In the lab, Na2CO3 (C2/m) shows a volume of 11.56 Å³/atom (295 K, diffraction). r2SCAN gives Na2CO3 (C2/m) an atomic volume of 11.2 Å³ per atom. In the lab, K2SrNiN6O12 (Fm-3) at ambient pressure shows a volume of 13.18 Å³/atom (diffraction). PBEsol predicts that cubic K2SrNiN6O12 (Fm-3, no. 202) (at a pressure of 3 GPa) has an atomic volume of 12.0 Å³ per atom. RPBE gives Li2TaNbO6 (R3) (+1.5% biaxial strain in the (10-10) plane) an atomic volume of 12.2 Å³ per atom. LAK predicts that cubic Fe7Co (Im-3m, no. 229) (remark: doubtful) has an atomic volume of 12.4 Å³ per atom. PET-MAD-S 1.6 (machine-learned potential) gives rhombohedral CdMgAsCl (R3m, no. 160) (at a pressure of 1 GPa) an atomic volume of 27.4 Å³ per atom. Experiment gives unstrained HgIn (R-3m) a volume of 24.12 Å³/atom (diffraction). PET-OMAD-S (machine-learned potential) gives rhombohedral HgIn (R-3m, no. 166) ((0001) in-plane biaxial strain of -0.75%) an atomic volume of 24.4 Å³ per atom. r2SCAN gives monoclinic In4P2AsSb (Pm, no. 6) (+0.75% [001] uniaxial strain) an atomic volume of 28.8 Å³ per atom. PET-OMAD-S (machine-learned potential) predicts that orthorhombic TaW (Cmmm, no. 65) has an atomic volume of 16.5 Å³ per atom. PBE gives monoclinic LaAgSTe (P2_1/c, no. 14) ((010) in-plane biaxial strain of +0.8%) an atomic volume of 25.9 Å³ per atom. PET-OMat-S (machine-learned potential) gives Ni3Cu2Al5 (P4/mmm) an atomic volume of 12.5 Å³ per atom. EAM (force field) predicts that trigonal Fe3Co2Ni (P-3m1, no. 164) has an atomic volume of 11.4 Å³ per atom. PBE gives orthorhombic TiWSi2 (Pmm2, no. 25) an atomic volume of 14.8 Å³ per atom. Experiment gives SnS (Pnma) a volume of 24.31 Å³/atom (diffraction). LDA gives α-SnS (Pnma) an atomic volume of 23.0 Å³ per atom. PBEsol predicts that orthorhombic Nb3Ru2Al7 (Fmmm, no. 69) has an atomic volume of 15.3 Å³ per atom. MACE-MPA-0 (machine-learned potential) gives rhombohedral NiCu5Al2 (R-3m, no. 166) an atomic volume of 12.3 Å³ per atom. MACE-MPA-0 (machine-learned potential) gives MgMnTe2 (P-4m2) (remark: not the ground state) an atomic volume of 33.8 Å³ per atom. PET-OMAD-S (machine-learned potential) gives orthorhombic KYPdO3 (Imm2, no. 44) an atomic volume of 13.7 Å³ per atom. PET-MAD-S 1.6 (machine-learned potential) gives orthorhombic In2Ga3N2As3 (Imm2, no. 44) an atomic volume of 19.5 Å³ per atom. MACE-MPA-0 (machine-learned potential) gives WMo3N4 (Fmm2) an atomic volume of 9.9 Å³ per atom. PBE gives tetragonal SmPtCoGe2 (P4/nmm, no. 129) an atomic volume of 17.9 Å³ per atom. GFN1-xTB (tight binding) predicts that In5YN6 (P31m) has an atomic volume of 14.3 Å³ per atom. PBE predicts that monoclinic LuAlSe3 (C2/m, no. 12) has an atomic volume of 24.5 Å³ per atom. When unstrained ZrSiS (P4/nmm) is measured, the volume is 16.86 Å³/atom (diffraction). AM05 predicts that tetragonal ZrSiS (P4/nmm, no. 129) (+1.6% [100] uniaxial strain) has an atomic volume of 16.7 Å³ per atom. PBE predicts that tetragonal Sr2HfNbO6 (P4/mmm, no. 123) has an atomic volume of 13.8 Å³ per atom.